CoNi7 (Fm-3m, No. 225) was studied in LDA, where its atomic volume equals 10.0 Å³ per atom.
Within WC, YScPdCu (F-43m, No. 216) is found to have a theoretical electronic band gap of 0.00 eV.
Pb6CdSe7 (I4/mmm, No. 139) (+0.5% biaxial strain parallel to (110)) was studied in PBEsol, where its atomic volume equals 27.9 Å³ per atom.
Within PET-OMat-S (machine-learned potential), HfNbTiN3 (P312, No. 149) is found to have a bulk modulus B of 256 GPa.
Na3Cd2Cl7 (I4/mmm) was studied in r²SCAN+D3(BJ), where its lowest optical-branch frequency at the BZ center (negative for an imaginary mode) equals -93.05 cm⁻¹, its mean electronic dielectric constant ε∞ equals 2.787, its n∞ (orientational average) equals 1.669 and its birefringence (ne − no) equals -0.013.
RbAgSeTe2 (C2/c, No. 15) was studied in r2SCAN, where its mean density of states in a window of roughly ±0.4 eV centred on EF equals 0.206 states/eV per atom.
Within vdW-DF, ordered MgSe0.8Te0.2 (R3m, No. 160) is found to have a theoretical minimum direct band gap of 1.706 eV.
In4GaAsSb4 (R3m) was studied in r2SCAN, where its lattice parameter along the a axis equals 4.516 angstrom, its unit-cell parameter c equals 55.37 angstrom, its mass density equals 5.557 g/cm³ and its ⟨dNN⟩ equals 2.726 angstrom.
Within HSE06, CrB-type ScSi (-3% uniaxial deformation along [010]) is found to have a theoretical electronic band gap of 0.00 eV. Experiment gives unstrained ScSi (Cmcm) a band gap of 0 eV (metallic, no gap).
Within r²SCAN+D3(BJ), 8H-ZnS (P63mc) (-2.4% biaxial strain in the (10-10) plane) is found to have an atomic volume of 18.7 Å³ per atom. As measured, unstrained ZnS (8-layer polytype, P63mc) has a volume of 19.71 Å³/atom (diffraction).
Within MACE-MPA-0 (machine-learned potential), Ca2MgS3 (Cc) is found to have a bulk modulus B of 43 GPa.
CsKS (P4/nmm, No. 129) was studied in PBEsol, where its static dielectric constant ε0 equals 11.0.